Within r2SCAN, BiLu$_2$SbO$_6$ in R3 (-0.5% biaxial strain in the (0001) plane) (remark: without LO-TO splitting) is found to have a highest Γ-point phonon frequency of 700 1/cm. Within PBEsol, WTa$_5$ in P$\bar{3}$m1 (remark: without LO-TO splitting) is found to have a highest Γ-point phonon frequency of 180 1/cm. Within r²SCAN+D3(BJ), CdI2-type HfS$_2$ (+3% shear strain between [1-100] and [11-20]) (remark: without LO-TO splitting) is found to have a highest Γ-point phonon frequency of 336 1/cm. In the lab, unstrained HfS2 (P-3m1) shows a highest zone-centre phonon of 338 cm⁻¹ (Raman at room temperature). Ga2PN in P4/mmm (+1.2% biaxial strain in the (001) plane) was studied in PET-OMAD-S (machine-learned potential) (remark: without LO-TO splitting), where its highest Γ-point phonon frequency equals 419 1/cm. Within HSE06, Rh$_5$Ta$_3$ in Cmmm (+0.8% biaxial strain in the (001) plane) (remark: without LO-TO splitting) is found to have a highest Γ-point phonon frequency of 215 1/cm. Within r2SCAN, Cu$_5$Co in P4/mmm (+0.75% uniaxial strain along [001]) (remark: without LO-TO splitting) is found to have a highest Γ-point phonon frequency of 259 1/cm. ScAs$_3$Te$_6$ in R3m was studied in PET-OMAD-S+D3(BJ) (machine-learned potential) (remark: without LO-TO splitting), where its highest Γ-point phonon frequency equals 263 1/cm. Zn$_2$MgSe$_3$ in I$\bar{4}$m2 (-2% biaxial strain in the (001) plane) was studied in PBEsol (remark: without LO-TO splitting), where its highest Γ-point phonon frequency equals 332 1/cm. ordered Ag$_2$AuTa$_{0.5}$Nb$_{0.5}$S$_4$ in P$\bar{4}$m2 (-2% biaxial strain in the (001) plane) was studied in HSE06 (remark: without LO-TO splitting), where its highest Γ-point phonon frequency equals 405 1/cm. Within SevenNet-l3i5 (machine-learned potential), Rh$_2$BaAs$_2$ in I4/mmm (on the lattice of BaRh2P2) (remark: without LO-TO splitting) is found to have a highest Γ-point phonon frequency of 256 1/cm. InMgBr$_2$Cl in P4/mmm (+2% uniaxial strain along [110]) was studied in SevenNet-0 (machine-learned potential) (remark: without LO-TO splitting), where its highest Γ-point phonon frequency equals 280 1/cm. delafossite CoPtO$_2$ (+3% biaxial strain in the (10-10) plane) was studied in HSE06 (remark: without LO-TO splitting), where its highest Γ-point phonon frequency equals 703 1/cm. Experimentally, unstrained CoPtO2 (delafossite, R-3m) has a highest zone-centre phonon of 728 cm⁻¹ (A1g, highest of Raman-active modes only, Raman scattering). ordered K$_{0.75}$Rb$_{0.25}$Br in Cmmm was studied in r2SCAN (remark: without LO-TO splitting), where its highest Γ-point phonon frequency equals 137 1/cm. ordered Hf$_{0.5}$Ti$_{0.5}$IrZnGa in P$\bar{4}$m2 was studied in PBEsol (remark: without LO-TO splitting), where its highest Γ-point phonon frequency equals 281 1/cm. LaFBr$_2$ in P6$_3$/mmc (-0.75% uniaxial strain along [11-20]) was studied in PBEsol+D3(BJ) (remark: doubtful: it relaxed to a cell whose proportions differ from the given one's by over 8%; without LO-TO splitting), where its highest Γ-point phonon frequency equals 358 1/cm. orthorhombic LuLaO$_3$ was studied in r2SCAN (remark: without LO-TO splitting), where its highest Γ-point phonon frequency equals 634 1/cm. Within r2SCAN, CdScTlF$_6$ in P312 (on the lattice of CsScCdF6) (remark: without LO-TO splitting) is found to have a highest Γ-point phonon frequency of 466 1/cm. Ag3Co in I4/mmm was studied in r2SCAN (remark: not the ground state; doubtful: differences from other cells or methods may come from unequal k-meshes, smearings or other settings; without LO-TO splitting), where its highest Γ-point phonon frequency equals 183 1/cm. β-GaN (+0.75% uniaxial strain along [111]) was studied in PBEsol (remark: without LO-TO splitting), where its highest Γ-point phonon frequency equals 534 1/cm. Experimentally, unstrained GaN (F-43m) has a highest zone-centre phonon of 552 cm⁻¹. CoIrSi$_2$ in Pmn2$_1$ was studied in PET-OMat-S (machine-learned potential) (remark: without LO-TO splitting), where its highest Γ-point phonon frequency equals 474 1/cm. Within SevenNet-l3i5 (machine-learned potential), Ga$_3$In$_3$As$_2$Sb$_4$ in P3m1 (on the lattice of In3Al3As2Sb4) (remark: without LO-TO splitting) is found to have a highest Γ-point phonon frequency of 201 1/cm. TiVSi in P4/nmm was studied in PBEsol (remark: without LO-TO splitting), where its highest Γ-point phonon frequency equals 439 1/cm. AsF3 in Pna21 was studied in PET-MAD-S 1.6+D3(BJ) (machine-learned potential) (remark: without LO-TO splitting), where its highest Γ-point phonon frequency equals 689 1/cm. Within r2SCAN, Cd2Hg2Se3Te in R3m (remark: without LO-TO splitting) is found to have a highest Γ-point phonon frequency of 189 1/cm. Within PET-OMat-S (machine-learned potential), Rh2CuTi3 in Cmmm (on the lattice of Rh2CuAl3) (remark: without LO-TO splitting) is found to have a highest Γ-point phonon frequency of 307 1/cm. Within PBEsol, Ga$_3$As$_3$Te$_4$Se$_2$ in P$\bar{1}$ (remark: without LO-TO splitting) is found to have a highest Γ-point phonon frequency of 164 1/cm. ZnP$_2$ in P6$_3$/mmc (on the lattice of HgP2) was studied in BEEF-vdW (remark: doubtful: it relaxed to a cell whose proportions differ from the given one's by over 8%; without LO-TO splitting), where its highest Γ-point phonon frequency equals 512 1/cm. Within LDA, SnRh in P6$_3$/mmc (remark: without LO-TO splitting) is found to have a highest Γ-point phonon frequency of 215 1/cm. AlPd$_2$Ta in P4/mmm (-1% biaxial strain in the (001) plane) was studied in HSE06 (remark: without LO-TO splitting), where its highest Γ-point phonon frequency equals 297 1/cm. Within PBEsol, AlInBa$_2$O$_5$ in Imma (remark: without LO-TO splitting) is found to have a highest Γ-point phonon frequency of 807 1/cm. Al$_6$BAs$_7$ in R3m was studied in r2SCAN (remark: without LO-TO splitting), where its highest Γ-point phonon frequency equals 630 1/cm. PdRbCsF$_4$ in Pmmm was studied in LC-ωPBE (remark: without LO-TO splitting), where its highest Γ-point phonon frequency equals 522 1/cm.